When Ba2CaSn3O9 in Amm2 is calculated with LAK, the computed minimum direct energy gap is 2.045 eV.

When KSnAs in P63mc is calculated with HSE06@PBE, the computed minimum direct energy gap is 0.683 eV.

When the lead tin titanium oxide Pb₂SnTiO₆ in P4mm, no. 99 is calculated with LDA (VWN), the computed minimum direct energy gap is 2.053 eV.

Experiment gives unstrained SiC (3C, F-43m) a smallest direct gap of 6.0 eV (298 K). When wurtzite SiC ([11-20] axis strained by -2.25%, remaining dimensions unchanged) is calculated with HSE06@PBE, the computed minimum direct energy gap is 5.169 eV.

We ran r2SCAN0 on B3 ZrC and found that its computed minimum direct energy gap is 1.667 eV.

As measured, Mo2 Se3 Te1 (alloy, P63/mmc) has an optical gap of 1.42 eV (1 layer, photoluminescence peak). When Mo2 Se3 Te1 in P3m1, no. 156 (+1% axial strain in the [11-20] direction) is calculated with DFT (LDA), the computed minimum direct energy gap is 1.071 eV.

When Cr1 O6 Te1 in Pm, no. 6 (constrained to the WCrO₆ lattice) is calculated with TPSS, the computed minimum direct energy gap is 1.074 eV.

We ran DFT-PBE on CaCO3 in Pnma (+2.4% biaxial strain in the (001) plane) and found that its computed minimum direct energy gap is 4.803 eV.